{"compound": "tetragonal WRu2Al", "space_group": "P4/mmm, No. 123", "system": "(110) surface plane, slab thickness = 8.4 Å", "method": "r2SCAN+rVV10", "vacuum work function [eV]": 4.96}
{"compound": "orthorhombic TlSn2Br5", "space_group": "Fmmm, No. 69", "system": "In dopant on a Sn site, substituted fraction x = 1/8", "method": "r2SCAN+rVV10", "calculated maximum gap around the Fermi energy [eV]": 1.224, "calculated E_LUMO − E_HOMO [eV]": 0.458}
{"compound": "CuCd2GaS4", "space_group": "Cm", "system": "(010) surface, 7.8 Å film", "method": "HSE03", "ionisation energy [eV]": 5.78}
{"compound": "tetragonal Au2Cu2SnBi", "space_group": "I4mm, No. 107", "method": "HSE06", "calculated bandgap [eV]": 0.00}
{"compound": "monoclinic Mg2Cd4SSe5", "space_group": "Pm, No. 6", "system": "neutral vacancy on the Se sublattice (site 3 of 5), 48-atom supercell, elemental reference states", "method": "r2SCAN", "defect formation enthalpy ΔHf [eV]": 3.15}
{"compound": "hexagonal sodium peroxide", "space_group": "P63/mmc, No. 194", "method": "r2SCAN", "electron band mass [m_e]": 0.76}
{"compound": "scheelite-type sodium perrhenate", "method": "MACE-MPA-0 (machine-learned potential)", "enthalpy of formation [eV/atom]": -1.98, "experimental value": "formation enthalpy = -1057 kJ/mol (evaluated thermochemical data)"}
{"compound": "half-Heusler ZrRhSb", "method": "PBEsol", "isotropic aggregate VP [km s⁻¹]": 5.330, "polycrystalline transverse sound velocity [km s⁻¹]": 2.830, "Debye temperature from elastic constants [K]": 344.8}
{"compound": "orthorhombic Hf3Ir3Co3AlIn2", "space_group": "Imm2, No. 44", "method": "SevenNet-0 (machine-learned potential)", "polycrystalline transverse sound velocity [km s⁻¹]": 1.381, "Debye temperature from elastic constants [K]": 185.7}
{"compound": "tetragonal PbSn2SSe2", "space_group": "I4/mmm, No. 139", "method": "r2SCAN", "lattice parameter a [angstrom]": 4.242, "cell parameter along the c axis [angstrom]": 18.00}
{"compound": "monoclinic yttrium disulfide", "space_group": "P21/c, No. 14", "method": "HSE06", "calculated bandgap [eV]": 0.90}
{"compound": "orthorhombic ScAlGe", "space_group": "Cmcm, No. 63", "system": "(010) surface plane, slab thickness = 9.8 Å", "method": "HSE06", "vacuum work function [eV]": 2.84}
{"compound": "Ti3ZnC2 MAX phase", "system": "neutral vacancy on the C sublattice, 48-atom supercell, elemental reference states", "method": "r2SCAN+D3(BJ)-ATM", "defect formation enthalpy ΔHf [eV]": 2.75}
{"compound": "Ba2AuN", "space_group": "R-3m", "system": "(11-20) surface, 18.0 Å film", "method": "PBEsol", "ionisation energy [eV]": 2.57}
{"compound": "MgPtPdAl", "space_group": "F-43m", "system": "(110) surface, 8.7 Å film", "method": "r2SCAN", "vacuum work function [eV]": 4.48}
{"compound": "triclinic HfZrTa4Al2C8", "space_group": "P1, No. 1", "method": "MACE-MPA-0 (machine-learned potential)", "V/N [Å³ per atom]": 11.4}
{"compound": "TiCoNi2Al2", "system": "(010) film, about 12 Å thick (on the ordered crystal's own axes), with Ge for the outermost Al", "method": "r2SCAN", "vacuum work function [eV]": 4.78}
{"compound": "Rh2Ni3", "space_group": "R-3m", "system": "(10-11) surface, 4.5 Å film", "method": "HSE06", "remark": "doubtful: it includes the strain energy of another functional's geometry", "surface energy [J/m2]": 2.12}
{"compound": "orthorhombic V4HfTiO10", "space_group": "Amm2, No. 38", "method": "PBEsol", "density of states within about 0.4 eV of the Fermi energy [states/eV per atom]": 0.622, "near-EF spin polarization [%]": 95.53, "maximum local spin moment [μB]": 1.498}
{"compound": "tetragonal CsKPdH4", "space_group": "I-4m2, No. 119", "system": "(100) surface plane, slab thickness = 15.2 Å", "method": "SCAN+rVV10", "ionisation energy [eV]": 4.52}
{"compound": "monoclinic MgZn3S3Te", "space_group": "Pm, No. 6", "system": "Li dopant on a Zn site (site 3 of 3), dopant: Li, 16.7%", "method": "r2SCAN+D3(BJ)", "remark": "doubtful: the k-mesh, or the interpolation on it, may be too coarse", "total spin moment ms of the cell [μB]": 0.500, "maximum local spin moment [μB]": 0.133}
{"compound": "hexagonal YRh2Sn", "space_group": "P63/mmc, No. 194", "system": "Sb dopant on a Sn site, substituted fraction x = 1/8", "method": "r2SCAN", "density of states within about 0.4 eV of the Fermi energy [states/eV per atom]": 0.697}
{"compound": "cubic MgHfCuZn", "space_group": "F-43m, No. 216", "system": "neutral Hf on the Cu site, supercell of 32 atoms", "method": "HSE06", "density of states within about 0.4 eV of the Fermi energy [states/eV per atom]": 0.351}
{"compound": "tetragonal Zr3Al2", "space_group": "P42/mnm, No. 136", "system": "(100) surface plane, slab thickness = 3.8 Å", "method": "LDA", "vacuum work function [eV]": 4.15}